Crystal; Space group; experiment; Functional; Atomic volume [A^3/atom]
CuHfSnO5; P21; -; r²SCAN+rVV10; 11.7
NaSbO3; Ima2; NaSbO3 (R-3): volume 12.92 Å³/atom (diffraction); r²SCAN; 17.3